First-principles data

ordered Ba$_{0.25}$Sr$_{2.75}$Fe$_{2}$O$_{6}$ (#12) / r2SCAN / mass density: 5.24 g cm⁻³ / energy above the convex hull of competing phases: 11 meV per atom / cohesive energy (E$_{coh}$): 5.40 eV/atom
KTaN$_{2}$ (#166) / r2SCAN / atomic volume: 13.7 Å^3/atom
CoIr$_{3}$Ga$_{4}$ (#229), neutral Ga monovacancy ($\mathrm{V_{Ga}}$), gallium-rich environment / r2SCAN / ΔE$_{f}$: 1.01 eV
V$_{2}$Ru (#139) / r2SCAN / mass density: 8.52 g cm⁻³ / cohesive energy (E$_{coh}$): 5.59 eV/atom / density of states at the Fermi energy: 0.673 per eV per atom
Bi$_{4}$MgS$_{7}$ (#8) / r2SCAN+rVV10 / mass density: 6.04 g cm⁻³ / energy above the convex hull of competing phases: 69 meV per atom / cohesive energy (E$_{coh}$): 3.39 eV/atom
barium dititanate (#5) / HSE06 / calculated E$_{g}$: 3.80 eV; vs measured: band gap = 3.4 eV (single crystal, optical absorption edge)
IrPt$_{3}$Si$_{2}$ (#31) / r2SCAN / net magnetic moment μ: 0.00 μ_B/atom
ordered In$_{0.5}$GaAl$_{0.5}$O$_{3}$ (#33) / r2SCAN+rVV10, averaged at 300 K / average effective mass of holes: 7.66 m0
MnTi$_{2}$O$_{6}$ (#14), neutral O monovacancy ($\mathrm{V_{O}}$) / r2SCAN / net moment change per monovacancy (ΔM$_{vac}$): 0.00 Bohr magnetons
BaZr$_{12}$Al$_{2}$Ge (#63) / r2SCAN / mass density: 6.05 g cm⁻³ / energy above the convex hull of competing phases: 79 meV per atom / cohesive energy (E$_{coh}$): 5.31 eV/atom / density of states at the Fermi energy: 0.89 per eV per atom
perovskite SrIrO3 (Pnma), (001) surface / r2SCAN / E$_{vac}$ − E$_{F}$: 3.36 eV; vs measured: SrIrO3 (orthorhombic perovskite, Pnma): work function = 5.3 eV (film, XPS secondary electron cut-off)
AgCrO$_{4}$ (#63), element: O / r2SCAN+U / surface oxygen vacancy formation energy: 0.56 eV
LGSe (#33) / r2SCAN+rVV10 / net magnetic moment μ: 0.00 μ_B/atom
anticotunnite magnesium germanide / r2SCAN / mass density: 3.37 g cm⁻³ / energy above the convex hull of competing phases: 93 meV per atom / cohesive energy (E$_{coh}$): 2.69 eV/atom / density of states at the Fermi energy: 0.11 per eV per atom; vs measured: Mg2Ge (antifluorite, Fm-3m): density = 3.08 g/cm³
Na$_{2}$Ta$_{8}$C$_{9}$ (#166) / r2SCAN / net magnetic moment μ: 0.00 μ_B/atom
Co$_{4}$Be$_{5}$Ge (#166) / r2SCAN / atomic volume: 9.2 Å^3/atom
(100) Bi$_{10}$Ge$_{4}$O$_{23}$ surface (#1) / r2SCAN / surface energy γ: 0.57 J m⁻²
Ba6BiAl(BO3)6 (3-2-12) (R-3), against: Si / HSE06, as a correction to r2SCAN+rVV10 (remark: about 0.6 eV less on a face of like energy) / HSE06 ionisation potential (IP): 5.95 eV / E$_{vac}$ − E$_{C}$ (HSE06): 0.62 eV
LaMoB$_{4}$ (#65) / r2SCAN+rVV10 / atomic volume: 11.6 Å^3/atom
Sr6Ni2AsCl5 (I4/mmm) / HSE06 / calculated smallest valence-to-conduction band separation at the same k-point: 0.48 eV / calculated E$_{gap}$ with SO coupling: 0.48 eV
OsPt2 (Immm) / r2SCAN / elastic shear modulus: 139 GPa / E-modulus: 366 GPa
(101) copper germanium telluride surface (#44) / r2SCAN / surface energy γ: 0.32 J m⁻²
(0001) Bi$_{2}$CdO$_{6}$ surface (#162), on: anion / r2SCAN / energy of adsorption E$_{ad}$ of H bound to an anion: -1.44 eV
MgGeTeO6 (P-31c) / r2SCAN+rVV10 / calculated smallest valence-to-conduction band separation at the same k-point: 3.65 eV